First-principles data

rhombohedral VPbO₂ (R-3m, rhombohedral), ++−− spin pattern | DFT (LDA) | near-Fermi-level density of states (DOS, window half-width ≈ 0.4 eV): 0.894 states/eV per atom | maximum spin magnetic moment on a single atom: 1.226 μB
hexagonal Xe (P6₃/mmc, hexagonal) | r²SCAN+D4 | direction-averaged hole mass m_h (harmonic mean): 1.712 mₑ
tetragonal ordered Ge₀.₂₅Si₀.₇₅ (P-4m2, tetragonal) | DFT-r2SCAN | cell volume per atom: 20.7 A^3/atom
monoclinic LaAlTiO₅ (C2/c, monoclinic) | DD-r²SCANH | strong-absorption edge at α = 10 × 10⁴ cm⁻¹: 6.854 eV | reflectance at 589 nm: 9.788 % | index of refraction n for 589 nm light: 1.911 | k (589 nm): 0.000 | index of refraction n for 193 nm light: 2.384 | k (193 nm): 0.076
La2AlSi2 (Immm) | DFT-HSE06 (remark: without LO-TO splitting) | top zone-centre optical mode: 329 cm⁻¹
tetragonal Sc₄ZrCd₅ (P4/mmm, tetragonal) | DFT-r2SCAN | density: 6.357 g/cc | average nearest-neighbor distance: 3.038 Å | unit-cell parameter a: 3.508 Å | c-axis lattice parameter: 17.68 Å | mean distance between the cadmium site and the 8 closest atoms: 3.046 Å
orthorhombic ordered Cd₀.₅Hg₀.₅S (Pna2₁, orthorhombic), (001)-plane biaxial strain: +0.75% | DFT-HSE06 | calculated band gap: 1.29 eV
monoclinic Pt₂Sn₃ (P2₁/m, monoclinic) | MS-PBEl | near-Fermi-level density of states (DOS, window half-width ≈ 0.2 eV): 0.344 states/eV per atom
rhombohedral SnSe₂ (R-3m, rhombohedral), lattice fixed to that of ZrSe₂ | DFT (LDA) | calculated band gap: 0.24 eV; vs experiment: unstrained SnSe2 (trigonal, P-3m1): band gap 0.97 eV (indirect)
rhombohedral Ti₂Al₃Co₃ (R-3m, rhombohedral) | EAM (force field) | elastic modulus C44: 39.80 GPa | ν_VRH: 0.345 | longitudinal acoustic velocity (polycrystalline average): 6.030 km s⁻¹ | polycrystalline transverse sound velocity: 2.934 km s⁻¹ | Debye characteristic temperature from elastic data: 401.1 K
hexagonal Mo₃Rh₂Ni (P-6m2, hexagonal) | DFT-HSE06 | frequency of the lowest Γ-point optical mode (negative values denote imaginary frequencies): 69.52 cm⁻¹
tetragonal Ti₄N₃ (I4/mmm, tetragonal) | DFT (LDA) | cell volume per atom: 10.4 A^3/atom
monoclinic C₁₂H₆N₂O₂S₂ (P2₁/c, monoclinic), pressure: 2 GPa | GW (G0W0 from r²SCAN) | calculated band gap: 2.27 eV
monoclinic ordered Mg₀.₄Zn₀.₄Cd₀.₂Se₀.₈Te₀.₂ (Cm, monoclinic), R3m atomic arrangement with 20% mixed pairs | DFT-r2SCAN | cell volume per atom: 26.6 A^3/atom
monoclinic ordered KAl₀.₅Ga₀.₅Se₂ (C2, monoclinic), C2 atomic arrangement with 100% mixed pairs | DFT-r2SCAN | cell volume per atom: 30.2 A^3/atom
tetragonal SnCl₂F (I4/mmm, tetragonal), pressure: 4 GPa | DFT-r2SCAN (remark: doubtful) | direction-averaged hole mass m_h (harmonic mean): 0.436 mₑ
Ni3Ag6InSb (Cm), +0.5% uniaxial strain along [010] | DFT-r2SCAN | near-Fermi-level density of states (DOS, window half-width ≈ 0.4 eV): 0.488 states/eV per atom
hexagonal Fe₃Sn₂Ge (P6/mmm, hexagonal), parallel (FM) spin order | DFT-r2SCAN (remark: doubtful) | cell volume per atom: 17.4 A^3/atom
tetragonal NpNi₂Si₂ (I4/mmm, tetragonal), (110)-plane biaxial strain: +2.25% | DFT-PBEsol (remark: doubtful) | energy difference ΔE with respect to the unstrained lattice: 10.86 meV atom⁻¹ | mean in-plane normal stress in the tension-positive convention: 5.197 GPa
orthorhombic HfNbZr₂Ti₄As₄ (Amm2, orthorhombic) | DFT-r2SCAN | ΔH_f: -0.99 eV atom⁻¹
tetragonal Sr₂TaO₄ (I4/mmm, tetragonal) | DFT-r2SCAN | unit-cell parameter a: 4.024 Å | c-axis lattice parameter: 12.65 Å | density: 6.811 g/cc | average nearest-neighbor distance: 2.142 Å | shortest O–neighbor distance in the first coordination shell: 2.012 Å | longest O–neighbour distance in the first coordination sphere: 2.051 Å
Na2Li2SeTe (P4mm) | DFT-r2SCAN | electron effective mass m*: 0.29 mₑ
orthorhombic Cd₂FeHgTe₄ (Pmm2, orthorhombic), uniaxial strain ε = +2.25% along [010] | DFT-PBEsol | cell volume per atom: 32.1 A^3/atom
Ta4V5 (I4/mmm) | DFT-PBEsol | near-Fermi-level density of states (DOS, window half-width ≈ 0.2 eV): 1.538 states/eV per atom
BaAu (Pnma), -0.75% uniaxial strain along [010] | DFT (LDA) | near-Fermi-level density of states (DOS, window half-width ≈ 0.2 eV): 0.624 states/eV per atom | energy difference ΔE with respect to the unstrained lattice: 0.236 meV atom⁻¹ | σ_uniaxial (tensile > 0): -0.284 GPa
triclinic C₄H₄TlI₃N₂ (P-1, triclinic), uniaxial strain ε = -0.75% along [010] | N12 | calculated band gap: 1.81 eV
monoclinic ZnAl₂SnN₄ (Pm, monoclinic) | RPA@r²SCAN | ΔH_f: -0.78 eV atom⁻¹
trigonal NaCrS₂ (P-3m1, trigonal) | DFT-HSE06 | calculated band gap: 2.34 eV
cubic MoCr₄Al (F-43m, cubic), +1.5% axial strain along [110] at fixed cross-section | DFT (LDA) | near-Fermi-level density of states (DOS, window half-width ≈ 0.2 eV): 0.663 states/eV per atom
monoclinic ordered CdS₀.₇₅Se₀.₂₅ (Pm, monoclinic) | DFT-HSE06 | cell volume per atom: 26.4 A^3/atom
B2 MnPd (Pm-3m, cubic) | PET-OMat-S (machine-learned potential) (remark: not the ground state) | cell volume per atom: 15.2 A^3/atom; vs experiment: volume 15.63 Å³/atom (diffraction)
Ti8MoWRh6 (I4/mmm) | DFT-r2SCAN | near-Fermi-level density of states (DOS, window half-width ≈ 0.4 eV): 0.871 states/eV per atom